Simulation summary

Within r2SCAN meta-GGA, La2Os (space group Pnma) is found to have a formation energy of -0.19 eV/atom.
CsCdAs (space group P4/nmm) was studied in r²SCAN with spin-orbit coupling, where its inversion energy by r2SCAN (negative if inverted) equals 0.65 eV.
Gd3O6Sc (space group Ia-3) was studied in HSE06 hybrid DFT, where its calculated band gap equals 4.92 eV.
the B4C (021) surface (space group Cm) was studied in r2SCAN meta-GGA (remark: may be polar), where its surface energy equals 3.40 J/m2.
rutile O2Ti (space group P4_2/mnm) was studied in r²SCAN+U, where its shear modulus equals 121 GPa and its Young's modulus equals 310 GPa. As measured, it has a shear modulus of 112.4 GPa (rutile, ultrasonic) and a Young's modulus of 283 GPa (rutile, ceramic).
Within r²SCAN+DMFT at 600 K with a fixed double counting, paramagnetic, CoNi3 (space group P6_3/mmc) (double counting: fixed, bands: r2scan, kelvin: 600) is found to have a paramagnet's gap by DMFT of 0.0 eV.
Within r2SCAN meta-GGA, the Al3Mn (111) surface (space group I4/mmm) is found to have a surface energy of 1.12 J/m2.
Within r²SCAN+rVV10, Cd2HgTe3 (space group Cc) is found to have a formation energy of -0.39 eV/atom.
Ag2CdSnTe4 (space group I-4) was studied in HSE06 hybrid DFT, where its calculated band gap equals 0.77 eV.
NSbTi3 (space group Pm-3m) was studied in r2SCAN meta-GGA, where its shear modulus equals 73 GPa and its Young's modulus equals 190 GPa.
C4CoSc3 (space group Immm) was studied in r2SCAN meta-GGA, where its shear modulus equals 132 GPa and its Young's modulus equals 318 GPa.
Within diffusion Monte Carlo on cohesion (with LDA's fixed nodes), B2Rb2Se7 (space group C2/c) is found to have a cohesive energy by diffusion Monte Carlo of 3.48 eV per atom.
Within r2SCAN meta-GGA, the zircon-type O4SiZr (100) surface is found to have an ionization potential of 7.73 eV.
CsClO3 (space group R3m) was studied in r2SCAN meta-GGA, where its density equals 3.66 g/cm³, its energy above competing phases equals 90 meV/atom and its cohesive energy equals 2.93 eV/atom. In the lab, it shows a density of 3.57 g/cm³.
Within r2SCAN meta-GGA, Cu2B2Se3S (space group C2) is found to have a formation energy of -0.24 eV/atom.
Within the RPA on the spins' coupling (on r²SCAN+U's orbitals), F6K3Mo (space group Fm-3m) (remark: too small to rank the orders) is found to have a lead of parallel spins by the RPA of 0.0 meV per magnetic atom.
Within r2SCAN meta-GGA, O4SrTe (space group I4_1/a) is found to have a volume of 14.9 Å³/atom. In the lab, O4SrTe (Pbcn) shows a volume of 15.40 Å³/atom (295 K, diffraction).
Within r2SCAN meta-GGA, O4RhSr2 (space group I4/mmm) (remark: the magnetic order is undecided) is found to have a largest atomic moment of 0.60 μB, a magnetisation of 0.14 T, a size of the spin polarisation at Fermi level of 91 % and a lead of parallel spins over the best other order of 0.0 meV per magnetic atom.
La2O2Si (space group I4/mmm) (NM calculation) was studied in r2SCAN meta-GGA, where its density equals 5.04 g/cm³, its cohesive energy equals 6.12 eV/atom and its states at Fermi level equals 0.671 per eV per atom.
CdNi2O4 (space group I4_1/amd) was studied in r²SCAN+U, where its bulk modulus equals 153 GPa.
C3H9O3NS (space group P2_12_12_1) was studied in r²SCAN+D4, where its density equals 1.63 g/cm³ and its energy above competing phases equals 129 meV/atom.
B2N4Sr3 (space group Pm-3m) was studied in diffusion Monte Carlo on cohesion (with LDA's fixed nodes, against r²SCAN), where its correction by diffusion Monte Carlo to the cohesive energy equals -0.08 eV per atom.
the C3Mo2Zr2 (101) surface (space group C2/m) was studied in r2SCAN meta-GGA, where its surface energy equals 2.22 J/m2.
The (110) surface of Ag2In2GeS6 (space group Cc) was studied in r2SCAN meta-GGA (remark: may be polar), where its surface energy equals 0.40 J/m2.
Within r2SCAN meta-GGA, the (01-15) surface of η-Hf3N2 (space group R-3m) is found to have a work function of 3.26 eV.
Fe8MnO16Zn3 (space group P-4m2) was studied in PBEsol+DMFT at 600 K, paramagnetic, where its largest instantaneous local moment along one axis by DMFT equals 4.80 μB, its paramagnet's largest lasting local moment along one axis by DMFT equals 4.78 μB and its gap of the paramagnet by DMFT equals 4.26 eV.
the Ag3K2P2Rb (0001) surface (space group R-3m) was studied in r²SCAN+rVV10, where its surface energy equals 0.40 J/m2.
15R-SZn was studied in HSE06+D3, where its calculated least direct gap equals 3.51 eV, its density equals 4.20 g/cm³ and its energy above competing phases equals -539 meV/atom. In experiments on SZn (phase not stated), the density is 4.09 g/cm³ (300 K). In experiments on SZn (β, F-43m), the band gap is 3.54 eV (300 K).
Within r²SCAN+rVV10, BiGa8Sb7 (space group F-43m) is found to have a formation energy of -0.18 eV/atom.
Within r²SCAN+rVV10, Ag2CdSeSiTe3 (space group Cm) is found to have a magnetic moment of 0.00 μB/atom.
Within r2SCAN meta-GGA, melilite-type Ba2MgO7Si2 is found to have a density of 4.24 g/cm³, an energy above competing phases of -18 meV/atom and a cohesive energy of 6.14 eV/atom. In the lab, Ba2MgO7Si2 (phase not stated) shows a density of 4.26 g/cm³ (Eu-doped).
The (301) surface of Y3Cu (space group Pnma) was studied in r2SCAN meta-GGA, where its work function equals 3.16 eV.